formula & space group & system & lab value & method & remark & result \\
\hline
Pb1 Sn1 Te2 & #160 & - & Pb0.5Sn0.5Te (alloy, cubic rocksalt, Fm-3m): highest zone-centre phonon 29.04 cm⁻¹ (5 K, inelastic neutron scattering) & HISS & without LO-TO splitting & highest phonon wavenumber at q = 0 (without LO–TO splitting) 146 cm-1 \\
ordered CdS$_{0.75}$Te$_{0.25}$ & #8 & - & - & LDA & - & Θ$_{D}$ (elastic) 198.9 K \\
AlGa3O4F4 & P3m1 & - & - & PBEsol+D3 & - & directionally averaged hole effective mass (harmonic mean) 2.250 m_0 \\
C2 N2 Nb3 W1 & #25 & - & - & mBEEF & doubtful: it includes the strain energy of another functional's geometry & heat of formation -0.55 eV per atom \\
Hf1 P2 Y1 & #166 & - & - & PET-MAD-S 1.6 (machine-learned potential) & - & heat of formation -1.62 eV per atom \\
Al3 Cu1 Sc2 & #166 & - & - & MACE-MPA-0 (machine-learned potential) & - & heat of formation -0.50 eV per atom \\
C5 Nb2 Si3 & #156 & - & - & PBEsol & - & heat of formation 0.07 eV per atom \\
pyrite-type SiN$_{2}$ & - & under biaxial strain of +2.4% in the (001) plane, other dimensions fixed & - & HSE06 & - & calculated direct band gap 7.046 eV \\